In the lab, bulk SiO2 (quartz, P3121) shows a band gap of 9.0 eV (approximate).
Q: What does PBE0@PBE give for a (100)-oriented SiO2 surface [P21, monoclinic] (4.4 Å thick film)?
A: The calculated band gap E_g is 8.00 eV.

As measured, bulk HgSO4 (Pmn21) has a band gap of 4.13 eV (298 K, UV-Vis-NIR transmittance).
Task: estimate the HSE06@PBE result for a 2D sheet of HgSO4 [Pmn21, orthorhombic] (1L).
Answer: calculated band gap E_g 4.15 eV

Q: What does PBE give for a (100)-oriented B2AlN3 surface [I-4m2, tetragonal] (5.4 Å thick film)?
A: The calculated band gap E_g is 2.16 eV.

Task: estimate the r2SCAN result for IrPd2NiGe2 [P4/nmm, tetragonal].
Answer: calculated band gap E_g 0.00 eV

Task: estimate the r2SCAN+D3(BJ) result for a 2D sheet of MgZnAsCl [P3m1, trigonal] (2-layer-thick film).
Answer: calculated band gap E_g 0.00 eV

Q: What does LDA give for ordered Hf0.5Zr0.5O2 [I41/a, tetragonal]?
A: The calculated band gap E_g is 4.14 eV.

Task: estimate the PBEsol+SOC result for a (010)-cut slab of NiCu2 (thickness ≈ 7 Å).
Answer: calculated band gap E_g 0.00 eV

Q: What does SCAN give for Co2CuAg [Pmm2, orthorhombic]?
A: The calculated band gap E_g is 0.00 eV.

Task: estimate the r2SCAN+rVV10 result for LiMoC2 [R-3m, rhombohedral].
Answer: calculated band gap E_g 0.00 eV

Task: estimate the PBE0@PBE result for a (010)-oriented ordered Ge0.5Si0.5O2 surface [Cmmm, orthorhombic] (6.1 Å thick film).
Answer: calculated band gap E_g 5.15 eV

In experiments on bulk ZrO2 (phase not stated), the band gap is 5.6 eV (nominal reported gap).
Task: estimate the PBEsol result for a (100)-oriented rutile-type ZrO2 surface [P42/mnm, tetragonal] (12.3 Å thick film).
Answer: calculated band gap E_g 3.62 eV

Task: estimate the PBE0@PBE result for a (001)-oriented Al2Ge2O7 surface [C2/c, monoclinic] (4.6 Å thick film).
Answer: calculated band gap E_g 5.87 eV

Q: What does HSE03 give for a (100)-oriented La4N2S3 surface [Pnnm, orthorhombic] (13.6 Å thick film)?
A: The calculated band gap E_g is 0.89 eV.

Task: estimate the PBE result for SnGeSi [C2, monoclinic].
Answer: calculated band gap E_g 0.00 eV

Q: What does PBEsol give for a (10-10)-oriented Sc2GaN3 surface [P-3m1, trigonal] (5.5 Å thick film)?
A: The calculated band gap E_g is 2.01 eV.

Task: estimate the PBE result for ordered LiGa0.5Al0.5O2 [C2/m, monoclinic].
Answer: calculated band gap E_g 4.81 eV

As measured, BN (phase not stated) has a band gap of 6.4 eV (300 K, indirect).
Q: What does LDA give for BN [Fmm2]?
A: The calculated band gap E_g is 3.22 eV.

Q: What does PBEsol give for a (11-20)-oriented AuAgAl surface [R3m, rhombohedral] (5.9 Å thick film)?
A: The calculated band gap E_g is 0.00 eV.

Q: What does LDA give for a sheet of W3S4Se2 [Cm] (1 layer)?
A: The calculated band gap E_g is 1.84 eV.

In the lab, MoTe2 (P63/mmc) shows an optical gap of 1.1 eV (nanostructure, 1 layer, absorption spectrum).
Q: What does HSE06@PBE give for a 2D sheet of 2H-MoTe2 (2-layer-thick film)?
A: The calculated band gap E_g is 1.37 eV.

Experiment gives bulk Cd0.5Zn0.5Se (alloy, F-43m) a band gap of 2.1 eV (experimental value quoted from Adachi's 2009 compilation).
Task: estimate the HSE06@PBE result for a (11-20)-oriented ordered Cd0.5Zn0.5Se surface [P3m1, trigonal] (10.3 Å thick film).
Answer: calculated band gap E_g 2.39 eV

Q: What does HSE06@PBE give for a (010)-oriented ordered Li2Si0.5Ge0.5O3 surface [Cm, monoclinic] (4.7 Å thick film)?
A: The calculated band gap E_g is 5.76 eV.

When Ga2O3 (C2/m) is measured, the band gap is 4.6 eV (beta, monoclinic, powder, 300 K, diffuse reflectance).
Q: What does LDA give for monoclinic Ga2O3?
A: The calculated band gap E_g is 2.50 eV.

Experimentally, bulk NaYbS2 (R-3m) has an optical gap of 2.7 eV (roughly, at an unstated temperature, by optical absorption).
Q: What does HSE06 give for a (11-20)-oriented NaYbS2 surface [R-3m, rhombohedral] (7.7 Å thick film) (remark: 4f levels left out)?
A: The calculated band gap E_g is 3.59 eV.

Task: estimate the PBEsol result for a (001)-oriented WGe surface [P213, cubic] (12.5 Å thick film).
Answer: calculated band gap E_g 0.00 eV

Experiment gives bulk BaO (rocksalt, Fm-3m) a band gap of 4.0 eV.
Task: estimate the PBEsol result for the (110) surface of rock-salt BaO [Fm-3m] (11.9 Å film).
Answer: calculated band gap E_g 1.68 eV

Measurements on bulk CaSi2 (6-layer polytype, R-3m) find a band gap of 0 eV (metallic, no gap).
Task: estimate the r2SCAN result for a (11-20)-oriented 6R-CaSi2 surface [R-3m, rhombohedral] (9.7 Å thick film).
Answer: calculated band gap E_g 0.00 eV

As measured, Bi2S3 (orthorhombic, Pnma) has a band gap of 1.3 eV.
Q: What does r2SCAN+D3(BJ) give for Bi2S3 [R-3m, rhombohedral]?
A: The calculated band gap E_g is 1.01 eV.

Experiment gives Sn3N4 (Fd-3m) a band gap of 1.6 eV (powder, soft X-ray absorption and emission spectroscopy).
Q: What does HSE03 give for β-Sn3N4 [P63/m, hexagonal]?
A: The calculated band gap E_g is 0.95 eV.

Task: estimate the PBE result for ordered In0.25Al0.5Ga0.25P [Cm, monoclinic].
Answer: calculated band gap E_g 1.27 eV

Q: What does WC give for a (001)-cut slab of TiSi2 (approx. thickness 7 Å, V instead of the outermost Si)?
A: The calculated band gap E_g is 0.00 eV.

Q: What does HSE06@PBE give for HfSSe [P21/m, monoclinic]?
A: The calculated band gap E_g is 1.34 eV.